Computed values

* Tl3TaSe4 (I-43m): PBEsol mean atomic volume 29.8 A^3/atom
* cubic zinc(II) oxide (No. 216), biaxially strained by +2.25% in the (001) plane: PET-MAD-S 1.6+D3(BJ) (machine-learned potential) mean atomic volume 11.7 A^3/atom; vs measured: unstrained ZnO (P63mc): volume 11.90 Å³/atom (298 K, diffraction)
* tetragonal TaNbC2 (No. 115): PBEsol mean atomic volume 13.8 A^3/atom
* tetragonal W2Ag (No. 139): PBEsol mean atomic volume 15.9 A^3/atom